Simulation summary

When B8 Ta3 Zn1 (space group #191) (lattice parameters set to MgTa3B8 values) is calculated with HSE06 hybrid DFT, the density of states within about 0.4 eV of the Fermi level is 0.196 states/eV per atom.
When Ge3 Pt1 Sr1 (space group #42) is calculated with HSEsol, the density of states within about 0.4 eV of the Fermi level is 0.267 states/eV per atom.
We ran r2SCAN meta-GGA on InPb (space group Fddd) and found that its density of states within about 0.4 eV of the Fermi level is 0.481 states/eV per atom.
We ran OFR2 on Ag1 Ni1 O2 (space group #12) and found that its density of states within about 0.4 eV of the Fermi level is 0.628 states/eV per atom.
We ran BLYP on GeSi5C5Sn (space group P3m1) (at 5 GPa) and found that its density of states within about 0.4 eV of the Fermi level is 0.116 states/eV per atom.
We ran DFT (PBEsol) on L10 IrMn (space group #123) (uniaxial [001] strain of +2.25%, laterally clamped) and found that its density of states within about 0.4 eV of the Fermi level is 1.028 states/eV per atom, its highest zone-centre vibration of the computed cell is 273.1 cm⁻¹, its largest spin moment on one atom is 2.106 μB, its energy relative to the unstrained cell is 8.898 meV/atom and its uniaxial stress, positive in tension is 9.495 GPa.
When Co4 Mn1 (space group #87) is calculated with HISS (remark: doubtful: it relaxed to a cell whose proportions differ from the given one's by over 8%), the density of states within about 0.4 eV of the Fermi level is 0.265 states/eV per atom, the spin polarisation near the Fermi level is -20.25 % and the largest spin moment on one atom is 4.121 μB.
When Ir1 Ni1 Pt2 Ta2 Zn2 (space group #21) is calculated with r2SCAN+rVV10, the density of states within about 0.4 eV of the Fermi level is 0.485 states/eV per atom.
We ran r2SCAN+rVV10 on Ni1 Pd5 Ti2 (space group #139) and found that its density of states within about 0.4 eV of the Fermi level is 0.781 states/eV per atom and its energy of mixing from TiNi3 and TiPd3 in the Pm-3m structure is 32.74 meV/atom.
When C3 Ge1 Si4 (space group #215) is calculated with HSE06 hybrid DFT, the density of states within about 0.4 eV of the Fermi level is 0.098 states/eV per atom and the energy of mixing from SiC and SiGe in the F-43m structure is 440.1 meV/atom.
When Ga2 Ge3 In1 La3 Y3 (space group #5) (+1.5% (001) biaxial strain) is calculated with r2SCAN meta-GGA, the density of states within about 0.4 eV of the Fermi level is 0.689 states/eV per atom, the energy relative to the unstrained cell is 5.187 meV/atom and the mean in-plane stress, positive in tension is 2.016 GPa.
When HfZrTi2Ta4Ge4 (space group Amm2) is calculated with BEEF-vdW, the density of states within about 0.4 eV of the Fermi level is 0.580 states/eV per atom.
When Nb3C2P (space group P63/mmc) is calculated with DFT (PBEsol), the density of states within about 0.4 eV of the Fermi level is 0.448 states/eV per atom, the shear modulus (Hill average) is 158.8 GPa, the Young's modulus (Hill average) is 397.4 GPa, the elastic constant C11 is 434.4 GPa, the elastic constant C12 is 138.9 GPa and the elastic constant C13 is 206.8 GPa.
We ran HSE06 hybrid DFT on LaZnAs (space group Cmcm) and found that its density of states within about 0.4 eV of the Fermi level is 0.267 states/eV per atom.
We ran LDA (VWN) on Al1 Au1 (space group #129) and found that its density of states within about 0.4 eV of the Fermi level is 0.278 states/eV per atom.
When Zr2Fe (space group I4/mcm) is calculated with AM05, the density of states within about 0.4 eV of the Fermi level is 1.101 states/eV per atom.
When ZrFePt2 (space group C2/m) is calculated with HSE06 hybrid DFT, the density of states within about 0.4 eV of the Fermi level is 0.402 states/eV per atom, the spin polarisation near the Fermi level is -21.18 % and the largest spin moment on one atom is 3.198 μB.
We ran r2SCAN+SOC on Ga (space group R-3m) and found that its density of states within about 0.4 eV of the Fermi level is 0.227 states/eV per atom.
When Nb2 Ti6 V1 Zn3 (space group #65) is calculated with r2SCAN+SOC, the density of states within about 0.4 eV of the Fermi level is 1.256 states/eV per atom.
When Ga4 Mn1 (space group #229) (-1% (111) biaxial strain) is calculated with DFT (PBEsol), the density of states within about 0.4 eV of the Fermi level is 0.415 states/eV per atom, the highest zone-centre vibration of the computed cell is 363.5 cm⁻¹, the largest spin moment on one atom is 1.000 μB, the energy relative to the unstrained cell is 2.299 meV/atom and the mean in-plane stress, positive in tension is -2.284 GPa. Experimentally, unstrained Ga4 Mn1 (cubic PtHg4 type, Im-3m) has an ordered moment of 0.8 μB (for Mn, 1.5 K, neutron powder diffraction).
When Hf1 N6 Nb3 Ru2 (space group #156) is calculated with DFT (PBEsol), the density of states within about 0.4 eV of the Fermi level is 0.561 states/eV per atom.
We ran PBEsol+SOC on Co2 Fe1 Hf3 Pt6 (space group #12) and found that its density of states within about 0.4 eV of the Fermi level is 0.637 states/eV per atom, its largest spin moment on one atom is 2.250 μB and its largest orbital moment on one atom, in size is 0.044 μB.
When Ni1 Pd3 Si8 (space group #221) is calculated with DFT-LDA (remark: doubtful), the density of states within about 0.4 eV of the Fermi level is 0.317 states/eV per atom and the energy of mixing from NiSi2 and PdSi2 in the Fm-3m structure is 9.584 meV/atom.
We ran HISS on Co2 Ge1 Zn1 (space group #65) and found that its density of states within about 0.4 eV of the Fermi level is 0.337 states/eV per atom.